DFT results

Within WC, a two-dimensional (2D) nanosheet of MoSSe is found to have a computed band gap Eg of 0.00 eV.
Sc2TiN2O2 (P-6m2, hexagonal) was studied in HSE06, where its computed band gap Eg equals 1.32 eV.
Within PBEsol, Mo5B6 (Cmmm, orthorhombic) (under biaxial strain of +3% in the (001) plane) is found to have a volume per atom of 10.1 Å3/atom.
A two-dimensional (2D) nanosheet of MoReS4 (with the lattice vectors of MoReSe4) was studied in PBEsol, where its mean density of states in a window of roughly ±0.2 eV centred on EF equals 0.468 states/eV per atom.
Within PBE+D3(BJ), ordered CdS0.5Se0.25Te0.25 (Pm, monoclinic) is found to have a θD from elastic constants of 175.4 K.
ScHO2 (Cmc21) (at 2 GPa) was studied in LDA, where its volume per atom equals 9.6 Å3/atom.
A sheet of W2S3Se (+1% uniaxial strain along a shortest lattice vector) was studied in vdW-DF-cx (remark: doubtful), where its E_vac − E_CBM equals 3.65 eV.
Within LDA, In2GaSeS3 (P3m1, trigonal) (under an applied pressure of 6 GPa) is found to have a computed band gap Eg of 0.00 eV.
gamma-germanium(IV) nitride (Fd-3m, cubic) was studied in PBEsol, where its bulk modulus equals 235 GPa. Experimentally, it has a bulk modulus of 322 GPa (laser ultrasonics).
ordered Mg0.6Zn0.4O (C2/m, monoclinic) (under biaxial strain of +1.6% in the (001) plane) was studied in PBE+D4, where its E_strained − E_unstrained equals 4.421 meV atom⁻¹ and its mean in-plane normal stress in the tension-positive convention equals 4.198 GPa.
Within PBE, MgTiO3 (magnesium metatitanate) (C2/m, monoclinic) is found to have a d_min(Mg–first shell) of 1.945 Å and a distance from Mg to its farthest first-shell neighbor of 1.995 Å.
BiAlO3 (R-3c, rhombohedral) was studied in MACE-MPA-0 (machine-learned potential), where its formation energy per atom equals -2.20 eV/atom.